triclinic GeN$_{8}$Si$_{3}$Zn$_{4}$ [P1, No. 1], neutral Zn vacancy (VZn) (site 1 of 4), supercell of 32 atoms | r²SCAN | net spin magnetization integrated over the cell 2 μ_B
monoclinic C$_{2}$NbTi [P2/m, No. 10] | PBEsol | electronic density of states near the Fermi level (within about 0.4 eV) 0.301 states/eV per atom
rock salt ScSe [Fm$\bar{3}$m, No. 225] | PW91 (remark: doubtful: it includes the strain energy of another functional's geometry) | E$_{form}$ -1.61 eV atom⁻¹
SnC [P63mc] | PBEsol | unit-cell parameter a 3.551 Å | lattice parameter c 11.61 Å | ρ 6.846 g/cm3 | mean NN distance 2.175 Å | shortest distance between non-H atoms 2.174 Å
rutile ZnF2 [P42/mnm], (001) surface, 7.9 Å film | HSE06@PBE | calculated E$_{g}$^dir 6.075 eV [measured: bulk ZnF2 (P42/mnm): band gap = 7.0 eV]
HfFeGe [P31m] | PBEsol | unit-cell parameter a 6.445 Å | lattice parameter c 3.678 Å
MnFePtNi [P4mm] | PBEsol | electronic density of states near the Fermi level (within about 0.2 eV) 0.756 states/eV per atom | mean magnitude of the group velocity on the Fermi surface 3.540 10⁵ m/s | spin polarization ratio near the Fermi energy -35.71 % | highest spin magnetic moment among all atomic sites 3.334 μ_B
2H-CSi, (10$\bar{1}$0) surface, 10.7-Å-thick slab passivated with hydrogen | PBEsol | CBM depth below vacuum 2.35 eV
diamond-cubic Ge [Fd-3m] | r²SCAN | V/N 22.9 Å³ per atom [measured: volume = 22.63 Å³/atom (diffraction)]
orthorhombic Si$_{4}$TaTi [F222, No. 22], (110) surface, d$_{slab}$ = 4.2 Å | PBE | electronic density of states near the Fermi level (within about 0.2 eV) 0.703 states/eV per atom
tetragonal CaFe$_{2}$P$_{2}$ [I4/mmm, No. 139], (101) surface, d$_{slab}$ = 7.1 Å | PBE (remark: doubtful) | mean NN distance 2.324 Å | slab thickness d between the centres of the outermost atoms 6.135 Å | shortest interatomic distance d$_{min}$ 2.144 Å
bct Sn [I4/mmm, No. 139], (100) surface, d$_{slab}$ = 9.9 Å | PBE | vacuum work function 4.18 eV [measured: Sn (I41/amd): work function = 4.4 eV ((100) face)]
tetragonal BrCl$_{2}$Na$_{3}$ [I4/mmm, No. 139], (110) surface, d$_{slab}$ = 8.6 Å | r²SCAN | E$_{vac}$ − E$_{VBM}$ 6.84 eV
monoclinic Hf$_{2}$S$_{6}$Sn [C2/m, No. 12], 2D sheet, N = 2 layers | r2SCAN+rVV10 | CBM depth below vacuum 5.53 eV
tetragonal K$_{3}$NbO$_{8}$ [I$\bar{4}$2m, No. 121], neutral K vacancy (VK) (8-fold site), supercell of 24 atoms | r2SCAN0 | calculated max. energy gap near E$_{F}$ 3.966 eV | calculated gap between the highest occupied and lowest unoccupied levels 0.000 eV | net spin magnetization integrated over the cell 1 μ_B | highest spin magnetic moment among all atomic sites 0.119 μ_B
tetragonal AsMnW [P4/nmm, No. 129] | MACE-MPA-0 (machine-learned potential) | V/N 14.2 Å³ per atom
diamond cubic Si, (111) surface, 12.6-Å-thick slab passivated with hydrogen | LAK (remark: doubtful: it includes the strain energy of another functional's geometry) | surface formation energy with respect to the bulk and H$_{2}$ molecules 0.040 J/m²
Nb2Rh5Cu2Al5 [P4mm] | SevenNet-0 (machine-learned potential) | E$_{form}$ -0.70 eV atom⁻¹
Bi$_{2}$Sb$_{2}$SeTe$_{5}$, 2D sheet | PW91 (remark: doubtful) | E$_{vac}$ − E$_{VBM}$ 5.09 eV
trigonal Se$_{3}$TaTeW [P3m1, No. 156], Ga substitutional on W (GaW), 1 in every 4 substituted | MACE-MPA-0 (machine-learned potential) (remark: doubtful: it includes the strain energy of another functional's geometry) | substitution energy E$_{sub}$ 1.64 eV
rhombohedral Ge$_{3}$Si$_{4}$Sn [R3m, No. 160], Ga substitutional on Sn (GaSn), 1 in every 4 substituted | PBE | unit-cell parameter a 4.019 Å | lattice parameter c 39.67 Å | average distance from the dopant site to its 4 nearest neighbors 2.443 Å | relative change in mean atomic volume -1.507 %
monoclinic PtSe$_{8}$Sn$_{3}$ [C2/m, No. 12], 2D sheet, 1-layer-thick film | vdW-DF-cx (remark: doubtful: it includes the strain energy of another functional's geometry) | E$_{form}$ -0.30 eV atom⁻¹
Sn6C5Ge [P3m1] | r2SCAN+rVV10 | electronic density of states near the Fermi level (within about 0.4 eV) 0.116 states/eV per atom
hexagonal Ag$_{3}$Cd [P6$_{3}$/mmc, No. 194], neutral Ag-on-Cd antisite (AgCd), 24-atom supercell, Ag-rich conditions | PET-OMAD-S (machine-learned potential) | E$_{f}$ 0.05 eV